Simulation summary

[HSE06] Sn3Pb3S4Se2 (P-1) (remark: doubtful: the cell's symmetry or starting geometry may have kept it from a lower structure): theoretical largest gap near E_F = 0.242 eV, theoretical HOMO-LUMO energy gap ΔE_HL = 0.242 eV
[r2SCAN+rVV10] CrNbN (P4/nmm), Co substituting for Cr, 1 out of 8 (remark: doubtful): density of states within about 0.4 eV of the Fermi energy = 0.400 states/eV per atom, spin polarization ratio near the Fermi energy = 1.63 %, total spin moment m_s of the cell = 3.494 Bohr magnetons, largest atomic spin magnetic moment = 1.712 Bohr magnetons
[PBEsol] Ru3TiO8 (P2/m), neutral antisite Ti on the Ru sublattice (site 2 of 2), 48-atom host supercell, chemical potentials taken from the elemental phases: formation energy = -5.3 eV
[HSE06] Ta2Zr2Mg5 (Immm): compression modulus = 67 GPa
[r2SCAN] L12 Ga3Sc (Pm-3m): unit-cell parameter a = 4.078 Å [experiment: a = 4.092 Å (cubic AuCu3-type, powder X-ray diffraction)]
[r2SCAN] MoTi3C4 (R-3m): density of states within about 0.4 eV of the Fermi energy = 0.278 states/eV per atom
[PBEsol] In3Co2Zr3 (P31m), neutral In monovacancy, calculated in a cell of 24 atoms: density of states within about 0.4 eV of the Fermi energy = 0.673 states/eV per atom
[TM] TiCoGa2 (Cmcm): theoretical energy gap = 0.0 eV
[HSEsol+SOC] MgNaRbO2, (001) film, thickness ≈ 9 Å, indices referred to the ordered cell, K substituted for the outermost Rb: theoretical energy gap = 3.1 eV
[HSE06] SnSr2S3 (C2/c), (001) surface, 11.9-Å-thick slab: ionization potential (IP) = 3.9 eV
[PBEsol] PtLaSbO6 (P312), neutral Pt monovacancy, 54-atom host supercell, chemical potentials taken from the elemental phases: formation energy = 6.0 eV
[r2SCAN] GaIn5As3Sb3 (Pmm2): unit-cell parameter a = 4.423 Å, unit cell dimension b = 4.433 Å, c-axis length = 18.82 Å